Experiment gives Ir1 Si1 (Pnma) a work function of 5.08 eV (photoemission in UHV). r2SCAN+rVV10//rev-vdW-DF2 predicts that the (011) face of Ir1 Si1 [Pnma] (outer planes as cut: Si2/Ir2/Ir2/Si2 at depths of 0.0/0.8/1.1/1.8 Å, axes: 5.6 × 3.3 × 6.3 Å) (remark: not checked against measurements) has a vacuum work function of 4.89 eV.